Computed values

Formula	Space group	System	Functional	Result	measured
L12 Mn3Ge	Pm-3m	+2.4% uniaxial strain along [001], other dimensions held	HSE06	density of states N(E) averaged over approximately E_F ± 0.2 eV 0.567 states/eV per atom; spin polarisation of the electronic states near the Fermi level -52.47 %; max. atomic spin moment m_s 4.363 Bohr magnetons	unstrained Mn3Ge (Pm-3m): ordered moment 0.87 μB (powder, for Mn, saturation magnetisation per Mn)
orthorhombic WPt	Amm2, no. 38	-	r2SCAN	density of states N(E) averaged over approximately E_F ± 0.2 eV 0.532 states/eV per atom	-
tetragonal CaSc2Pt3	P4/mmm, no. 123	-	SOGGA	density of states N(E) averaged over approximately E_F ± 0.2 eV 0.539 states/eV per atom	-
orthorhombic La2NiGa	Amm2, no. 38	on the lattice of La2PtGa	r2SCAN	density of states N(E) averaged over approximately E_F ± 0.2 eV 1.163 states/eV per atom; average band velocity magnitude at E_F 1.979 10⁵ m/s	-
orthorhombic Sc2Pd2Zn	Immm, no. 71	on the lattice of Sc2Ni2Zn	HSE06	density of states N(E) averaged over approximately E_F ± 0.2 eV 0.458 states/eV per atom	-
orthorhombic Mo3Cr	Immm, no. 71	-1% biaxial strain in the (001) plane	rMS-RPBEl	density of states N(E) averaged over approximately E_F ± 0.2 eV 0.627 states/eV per atom; average band velocity magnitude at E_F 6.283 10⁵ m/s	-
PtAg3	Pm-3m	+1% biaxial strain in the (111) plane	mBEEF	density of states N(E) averaged over approximately E_F ± 0.2 eV 0.298 states/eV per atom; average band velocity magnitude at E_F 9.339 10⁵ m/s; strain energy 1.982 meV/atom; mean in-plane stress σ_∥ (positive = tensile) 1.894 GPa	-
trigonal Ti3MoAl2C2	P3m1, no. 156	-	OFR2	density of states N(E) averaged over approximately E_F ± 0.2 eV 0.351 states/eV per atom	-
trigonal TiV2WN4	P3m1, no. 156	-	HSE06	density of states N(E) averaged over approximately E_F ± 0.2 eV 0.176 states/eV per atom	-
cubic TiRu3B	Pm-3m, no. 221	-	r2SCAN+rVV10	density of states N(E) averaged over approximately E_F ± 0.2 eV 0.486 states/eV per atom	-
monoclinic NiCo5	P2/m, no. 10	on the lattice of NiCu5	HSE06	density of states N(E) averaged over approximately E_F ± 0.2 eV 0.202 states/eV per atom; spin polarisation of the electronic states near the Fermi level 2.95 %; max. atomic spin moment m_s 2.198 Bohr magnetons	-
tetragonal DyPtSi3	I4mm, no. 107	-	PBEsol	density of states N(E) averaged over approximately E_F ± 0.2 eV 1.571 states/eV per atom; spin polarisation of the electronic states near the Fermi level -81.06 %; max. atomic spin moment m_s 4.597 Bohr magnetons	-
hexagonal AuAl	P-6m2, no. 187	-	N12	density of states N(E) averaged over approximately E_F ± 0.2 eV 0.286 states/eV per atom; average band velocity magnitude at E_F 11.53 10⁵ m/s	-
tetragonal CGe2	I41/amd, no. 141	-	r2SCAN+SOC	density of states N(E) averaged over approximately E_F ± 0.2 eV 0.090 states/eV per atom	-
hexagonal Ti4C2AsP	P-6m2, no. 187	-	HSE06	density of states N(E) averaged over approximately E_F ± 0.2 eV 0.499 states/eV per atom	-
hexagonal Ti2Se	P63/mmc, no. 194	-3.6% biaxial strain in the (0001) plane, other dimensions held	LAK	density of states N(E) averaged over approximately E_F ± 0.2 eV 0.512 states/eV per atom; strain energy 32.90 meV/atom; mean in-plane stress σ_∥ (positive = tensile) -9.434 GPa	-
cubic ScCu2In	Fm-3m, no. 225	on the lattice of GdCu2In	r2SCAN	density of states N(E) averaged over approximately E_F ± 0.2 eV 0.394 states/eV per atom; average band velocity magnitude at E_F 6.098 10⁵ m/s	-
orthorhombic ZrCoZn	Cmcm, no. 63	+1.6% uniaxial strain along [001]	OFR2	density of states N(E) averaged over approximately E_F ± 0.2 eV 0.579 states/eV per atom; strain energy 1.852 meV/atom; uniaxial normal stress (compression negative) 2.482 GPa	-
NiAs-type TiSe	P63/mmc, no. 194	+1% biaxial strain in the (11-20) plane	HISS	density of states N(E) averaged over approximately E_F ± 0.2 eV 0.280 states/eV per atom; mean in-plane stress σ_∥ (positive = tensile) 1.677 GPa	-
tetragonal Zr2AgSi	P4/mmm, no. 123	-	r2SCAN+rVV10	density of states N(E) averaged over approximately E_F ± 0.2 eV 0.716 states/eV per atom; average band velocity magnitude at E_F 3.950 10⁵ m/s	-
tetragonal TaIrAuNi	I-4m2, no. 119	-	AM05	density of states N(E) averaged over approximately E_F ± 0.2 eV 0.446 states/eV per atom; average band velocity magnitude at E_F 4.508 10⁵ m/s	-
tetragonal NbVIr2	P4/mmm, no. 123	-	SCAN	density of states N(E) averaged over approximately E_F ± 0.2 eV 0.796 states/eV per atom; average band velocity magnitude at E_F 4.275 10⁵ m/s	-
trigonal Na2SnSTe2	P3m1, no. 156	on the lattice of Ag2SnSTe2	HSE06	density of states N(E) averaged over approximately E_F ± 0.2 eV 0.456 states/eV per atom	-
BaZn2Al3	P6/mmm	-	BLYP	density of states N(E) averaged over approximately E_F ± 0.2 eV 0.452 states/eV per atom	-
trigonal PdRh2	P-3m1, no. 164	-	rev-vdW-DF2	density of states N(E) averaged over approximately E_F ± 0.2 eV 1.675 states/eV per atom; average band velocity magnitude at E_F 3.483 10⁵ m/s	-
YZn2Ge2	P-3m1	-	HSE06	density of states N(E) averaged over approximately E_F ± 0.2 eV 0.323 states/eV per atom	-
orthorhombic TiZrGe	Ima2, no. 46	-	optB86b-vdW	density of states N(E) averaged over approximately E_F ± 0.2 eV 0.562 states/eV per atom	-
trigonal ZrVN	P3m1, no. 156	-	WC	density of states N(E) averaged over approximately E_F ± 0.2 eV 0.591 states/eV per atom; average band velocity magnitude at E_F 2.064 10⁵ m/s	-
rhombohedral LaAuPdIn	R3m, no. 160	-	r2SCAN	density of states N(E) averaged over approximately E_F ± 0.2 eV 0.607 states/eV per atom; average band velocity magnitude at E_F 5.392 10⁵ m/s; isotropically averaged Drude plasma energy 5.048 eV; in-plane Drude plasma frequency 5.608 eV; ħω_p,c 3.682 eV; mean ρ_0 × λ over crystal directions 13.01 10⁻¹⁶ Ω m²	-
SrAu2Ga	C2/m	on the lattice of SrCu2Ga	HSE06	density of states N(E) averaged over approximately E_F ± 0.2 eV 0.410 states/eV per atom; average band velocity magnitude at E_F 8.251 10⁵ m/s	-
tetragonal Co2HfGa	P4/mmm, no. 123	+3% biaxial strain in the (001) plane, other dimensions held	PBEsol	density of states N(E) averaged over approximately E_F ± 0.2 eV 0.939 states/eV per atom; average band velocity magnitude at E_F 2.384 10⁵ m/s; strain energy 28.18 meV/atom; mean in-plane stress σ_∥ (positive = tensile) 10.42 GPa	-
tetragonal MgAgCu2	P4/mmm, no. 123	on the lattice of MgRhCu2	HISS	density of states N(E) averaged over approximately E_F ± 0.2 eV 0.216 states/eV per atom; average band velocity magnitude at E_F 13.32 10⁵ m/s	-